Q: What does MEAM (force field) give for CoNiAl2 [No. 4]?
A: The Voigt–Reuss–Hill shear modulus is 53.43 GPa and the isotropic Young's modulus in the Voigt–Reuss–Hill (VRH) scheme is 142.4 GPa.

Q: What does PET-OMat-S+D3(BJ) (machine-learned potential) give for InGaAl4As4Sb2 [No. 8]?
A: The Voigt–Reuss–Hill shear modulus is 32.48 GPa, the isotropic Young's modulus in the Voigt–Reuss–Hill (VRH) scheme is 82.91 GPa, the highest phonon frequency at q = 0 for the cell used in the calculation is 356.0 cm^-1, the E_mix (ref. GaAl2As2Sb and InAl2As2Sb, both Imm2) is 3.545 meV/atom, the ν (Hill average) is 0.276 and the HV (empirical estimate) is 4.905 GPa.

Task: estimate the MACE-MPA-0 (machine-learned potential) result for SrCa3As2H2 [No. 69].
Answer: Voigt–Reuss–Hill shear modulus 28.85 GPa, isotropic Young's modulus in the Voigt–Reuss–Hill (VRH) scheme 72.08 GPa, highest phonon frequency at q = 0 for the cell used in the calculation 1060 cm^-1 and E_mix (ref. Sr2AsH and Ca2AsH, both P4/mmm) 17.15 meV/atom

Q: What does DFT-LDA give for antimony tribromide [No. 12]?
A: The Voigt–Reuss–Hill shear modulus is 7.54 GPa and the isotropic Young's modulus in the Voigt–Reuss–Hill (VRH) scheme is 19.73 GPa.

Q: What does DFT-LDA give for SnSi2CGe2 [Imm2]?
A: The Voigt–Reuss–Hill shear modulus is 70.59 GPa, the isotropic Young's modulus in the Voigt–Reuss–Hill (VRH) scheme is 171.3 GPa, the ν (Hill average) is 0.213, the HV (empirical estimate) is 10.66 GPa, the polycrystalline longitudinal elastic wave velocity vl is 6.217 km s⁻¹ and the shear sound speed (polycrystalline) is 3.752 km s⁻¹.

Task: estimate the MACE-MPA-0 (machine-learned potential) result for Li2TaNbO6 [No. 38].
Answer: Voigt–Reuss–Hill shear modulus 16.62 GPa, isotropic Young's modulus in the Voigt–Reuss–Hill (VRH) scheme 45.86 GPa, ν (Hill average) 0.380, polycrystalline longitudinal elastic wave velocity vl 4.445 km s⁻¹, shear sound speed (polycrystalline) 1.957 km s⁻¹ and Debye temperature from elastic wave velocities 268.6 K

Task: estimate the SevenNet-l3i5 (machine-learned potential) result for SrCaHf2O4F4 [No. 6].
Answer: Voigt–Reuss–Hill shear modulus 51.38 GPa, isotropic Young's modulus in the Voigt–Reuss–Hill (VRH) scheme 135.1 GPa, highest phonon frequency at q = 0 for the cell used in the calculation 666.7 cm^-1, E_mix (ref. CaHfO2F2 and SrHfO2F2, both R3m) 2.130 meV/atom, ν (Hill average) 0.315 and polycrystalline longitudinal elastic wave velocity vl 5.350 km s⁻¹

Task: estimate the MACE-MPA-0 (machine-learned potential) result for Ga3As2PO12 [No. 5].
Answer: Voigt–Reuss–Hill shear modulus 23.80 GPa, isotropic Young's modulus in the Voigt–Reuss–Hill (VRH) scheme 55.96 GPa, highest phonon frequency at q = 0 for the cell used in the calculation 1081 cm^-1, E_mix (ref. GaPO4 and GaAsO4, both P3121) 1.075 meV/atom, ν (Hill average) 0.176 and polycrystalline longitudinal elastic wave velocity vl 4.062 km s⁻¹

Q: What does DFT (PBEsol) give for InAlPAs [Pmm2]?
A: The Voigt–Reuss–Hill shear modulus is 34.82 GPa, the isotropic Young's modulus in the Voigt–Reuss–Hill (VRH) scheme is 89.57 GPa, the ν (Hill average) is 0.286, the polycrystalline longitudinal elastic wave velocity vl is 5.211 km s⁻¹, the shear sound speed (polycrystalline) is 2.853 km s⁻¹ and the Debye temperature from elastic wave velocities is 328.2 K.

Task: estimate the MACE-MPA-0 (machine-learned potential) result for Mo6CoNiB6 [C2/m].
Answer: Voigt–Reuss–Hill shear modulus 176.6 GPa, isotropic Young's modulus in the Voigt–Reuss–Hill (VRH) scheme 455.7 GPa, highest phonon frequency at q = 0 for the cell used in the calculation 629.4 cm^-1, E_mix (ref. Mo3CoB3 and Mo3NiB3, both Cmcm) -1.136 meV/atom, ν (Hill average) 0.290 and polycrystalline longitudinal elastic wave velocity vl 8.267 km s⁻¹

Q: What does PET-OMat-S (machine-learned potential) give for Mg2CoRhNi4C2 [No. 139]?
A: The Voigt–Reuss–Hill shear modulus is 75.28 GPa, the isotropic Young's modulus in the Voigt–Reuss–Hill (VRH) scheme is 198.2 GPa, the highest phonon frequency at q = 0 for the cell used in the calculation is 748.2 cm^-1 and the E_mix (ref. MgCoNi2C and MgRhNi2C, both P4/mmm) is 1.581 meV/atom.

Task: estimate the PET-OMat-S (machine-learned potential) result for BaCaMo2O8 [No. 82].
Answer: Voigt–Reuss–Hill shear modulus 23.17 GPa, isotropic Young's modulus in the Voigt–Reuss–Hill (VRH) scheme 61.71 GPa, elastic modulus C11 99.79 GPa, elastic modulus C12 50.92 GPa, elastic modulus C13 42.09 GPa and elastic modulus C33 84.14 GPa

Q: What does GFN1-xTB (tight binding) give for Si4SnGe3 [Pm-3m]?
A: The Voigt–Reuss–Hill shear modulus is 41.83 GPa, the isotropic Young's modulus in the Voigt–Reuss–Hill (VRH) scheme is 111.2 GPa, the ν (Hill average) is 0.330, the polycrystalline longitudinal elastic wave velocity vl is 5.769 km s⁻¹, the shear sound speed (polycrystalline) is 2.909 km s⁻¹ and the Debye temperature from elastic wave velocities is 364.9 K.

Task: estimate the PET-MAD-S 1.6 (machine-learned potential) result for Sn2SiGe3 [No. 8].
Answer: Voigt–Reuss–Hill shear modulus 30.61 GPa, isotropic Young's modulus in the Voigt–Reuss–Hill (VRH) scheme 77.70 GPa, highest phonon frequency at q = 0 for the cell used in the calculation 371.1 cm^-1, E_mix (ref. SnSi2 and SnGe2, both Cm) -0.271 meV/atom, ν (Hill average) 0.269 and HV (empirical estimate) 4.622 GPa

Q: What does SevenNet-0 (machine-learned potential) give for HfWN2 [No. 174]?
A: The Voigt–Reuss–Hill shear modulus is 50.07 GPa, the isotropic Young's modulus in the Voigt–Reuss–Hill (VRH) scheme is 140.8 GPa, the elastic modulus C11 is 271.0 GPa, the elastic modulus C12 is 208.7 GPa, the elastic modulus C13 is 219.0 GPa and the elastic modulus C33 is 529.4 GPa.

Q: What does SevenNet-l3i5 (machine-learned potential) give for PtNiGeSi [No. 31]?
A: The Voigt–Reuss–Hill shear modulus is 38.84 GPa and the isotropic Young's modulus in the Voigt–Reuss–Hill (VRH) scheme is 107.2 GPa.

Q: What does SevenNet-l3i5 (machine-learned potential) give for Lu4MgHgS8 [No. 216]?
A: The Voigt–Reuss–Hill shear modulus is 23.83 GPa, the isotropic Young's modulus in the Voigt–Reuss–Hill (VRH) scheme is 63.75 GPa, the highest phonon frequency at q = 0 for the cell used in the calculation is 343.2 cm^-1, the E_mix (ref. Lu2HgS4 and Lu2MgS4, both Fd-3m) is 1.294 meV/atom, the ν (Hill average) is 0.338 and the polycrystalline longitudinal elastic wave velocity vl is 4.100 km s⁻¹.

Q: What does PET-OMat-S (machine-learned potential) give for Pt2S2SeTe [No. 8] (remark: doubtful: it relaxed to a cell whose proportions differ from the given one's by over 8%)?
A: The Voigt–Reuss–Hill shear modulus is 21.03 GPa, the isotropic Young's modulus in the Voigt–Reuss–Hill (VRH) scheme is 50.84 GPa, the ν (Hill average) is 0.208, the polycrystalline longitudinal elastic wave velocity vl is 2.621 km s⁻¹, the shear sound speed (polycrystalline) is 1.591 km s⁻¹ and the Debye temperature from elastic wave velocities is 186.8 K.

Task: estimate the DFT (PBEsol) result for ordered In0.5Ga0.5Sb [No. 156] (remark: doubtful).
Answer: Voigt–Reuss–Hill shear modulus 22.01 GPa, isotropic Young's modulus in the Voigt–Reuss–Hill (VRH) scheme 57.13 GPa, elastic modulus C11 75.69 GPa, elastic modulus C12 36.70 GPa, elastic modulus C13 25.67 GPa and elastic modulus C33 97.70 GPa

Task: estimate the PET-OMat-S (machine-learned potential) result for Cs2PbCdBr2Cl4 [No. 123].
Answer: Voigt–Reuss–Hill shear modulus 9.83 GPa, isotropic Young's modulus in the Voigt–Reuss–Hill (VRH) scheme 25.93 GPa, elastic modulus C11 41.52 GPa, elastic modulus C12 22.27 GPa, elastic modulus C13 11.08 GPa and elastic modulus C33 43.93 GPa

Task: estimate the DFT (PBEsol) result for BaSbBr [Fdd2] (remark: doubtful).
Answer: Voigt–Reuss–Hill shear modulus 6.22 GPa, isotropic Young's modulus in the Voigt–Reuss–Hill (VRH) scheme 17.36 GPa, ν (Hill average) 0.395, polycrystalline longitudinal elastic wave velocity vl 2.682 km s⁻¹, shear sound speed (polycrystalline) 1.119 km s⁻¹ and Debye temperature from elastic wave velocities 112.3 K

Q: What does DFT (PBEsol) give for ordered Si0.5Ge0.5O2 [No. 20]?
A: The Voigt–Reuss–Hill shear modulus is 30.14 GPa, the isotropic Young's modulus in the Voigt–Reuss–Hill (VRH) scheme is 57.33 GPa and the E_mix (ref. SiO2 and GeO2, both P41212) is 13.33 meV/atom.

Q: What does PET-MAD-S 1.6 (machine-learned potential) give for AuCuSn8 [C222]?
A: The Voigt–Reuss–Hill shear modulus is 14.42 GPa and the isotropic Young's modulus in the Voigt–Reuss–Hill (VRH) scheme is 39.72 GPa.

Q: What does PET-MAD-S 1.6 (machine-learned potential) give for ordered AlSb0.75As0.25 [No. 215]?
A: The Voigt–Reuss–Hill shear modulus is 29.83 GPa, the isotropic Young's modulus in the Voigt–Reuss–Hill (VRH) scheme is 75.62 GPa, the highest phonon frequency at q = 0 for the cell used in the calculation is 346.8 cm^-1 and the E_mix (ref. AlSb and AlAs, both F-43m) is 24.10 meV/atom.

Q: What does PET-OMat-S (machine-learned potential) give for La2Pt3AuSn4 [No. 38]?
A: The Voigt–Reuss–Hill shear modulus is 15.88 GPa, the isotropic Young's modulus in the Voigt–Reuss–Hill (VRH) scheme is 45.09 GPa and the highest phonon frequency at q = 0 for the cell used in the calculation is 192.4 cm^-1.

Task: estimate the PET-MAD-S 1.6 (machine-learned potential) result for HfSc3N4 [No. 221].
Answer: Voigt–Reuss–Hill shear modulus 180.7 GPa, isotropic Young's modulus in the Voigt–Reuss–Hill (VRH) scheme 427.0 GPa, highest phonon frequency at q = 0 for the cell used in the calculation 504.6 cm^-1, E_mix (ref. HfN and ScN, both Fm-3m) -59.59 meV/atom, ν (Hill average) 0.181 and polycrystalline longitudinal elastic wave velocity vl 8.281 km s⁻¹

Q: What does MACE-MPA-0 (machine-learned potential) give for Zr3WCoRuSi3 [No. 6]?
A: The Voigt–Reuss–Hill shear modulus is 88.33 GPa, the isotropic Young's modulus in the Voigt–Reuss–Hill (VRH) scheme is 228.9 GPa, the highest phonon frequency at q = 0 for the cell used in the calculation is 370.0 cm^-1 and the E_mix (ref. Zr3WRu2Si3 and Zr3WCo2Si3, both Amm2) is -0.858 meV/atom.

Task: estimate the PET-OMAD-S (machine-learned potential) result for cubic BaZrO3 [Pm-3m].
Answer: Voigt–Reuss–Hill shear modulus 92.62 GPa, isotropic Young's modulus in the Voigt–Reuss–Hill (VRH) scheme 231.1 GPa, elastic modulus C11 304.1 GPa, elastic modulus C12 77.07 GPa, elastic modulus C44 80.83 GPa and ν (Hill average) 0.248
As measured, BaZrO3 (Pm-3m) has a shear modulus of 103 GPa, a Young's modulus of 240.5 GPa (polycrystal, 96% dense, 298 K) and a Poisson's ratio of 0.237 (polycrystal, 96% dense, 298 K).

Q: What does MACE-MPA-0+D3(BJ) (machine-learned potential) give for ordered W0.5Mo0.5S2 [No. 187]?
A: The Voigt–Reuss–Hill shear modulus is 41.89 GPa, the isotropic Young's modulus in the Voigt–Reuss–Hill (VRH) scheme is 105.4 GPa, the elastic modulus C11 is 281.5 GPa, the elastic modulus C12 is 67.84 GPa, the elastic modulus C13 is 15.53 GPa and the elastic modulus C33 is 64.80 GPa.

Task: estimate the PET-MAD-S 1.6 (machine-learned potential) result for In4Ga2As2PSb3 [C2].
Answer: Voigt–Reuss–Hill shear modulus 27.20 GPa, isotropic Young's modulus in the Voigt–Reuss–Hill (VRH) scheme 69.40 GPa, highest phonon frequency at q = 0 for the cell used in the calculation 315.1 cm^-1, E_mix (ref. In4Ga2P3Sb3 and In4Ga2As3Sb3, both C2) -0.882 meV/atom, ν (Hill average) 0.276 and HV (empirical estimate) 4.108 GPa

Q: What does PET-MAD-S 1.6 (machine-learned potential) give for Th2Zn [No. 140]?
A: The Voigt–Reuss–Hill shear modulus is 26.35 GPa, the isotropic Young's modulus in the Voigt–Reuss–Hill (VRH) scheme is 69.74 GPa, the elastic modulus C11 is 100.3 GPa, the elastic modulus C12 is 59.76 GPa, the elastic modulus C13 is 46.42 GPa and the elastic modulus C33 is 89.99 GPa.

Q: What does DFT-LDA give for ordered Cd0.5Zn0.5O [No. 65]?
A: The Voigt–Reuss–Hill shear modulus is 17.49 GPa and the isotropic Young's modulus in the Voigt–Reuss–Hill (VRH) scheme is 50.20 GPa.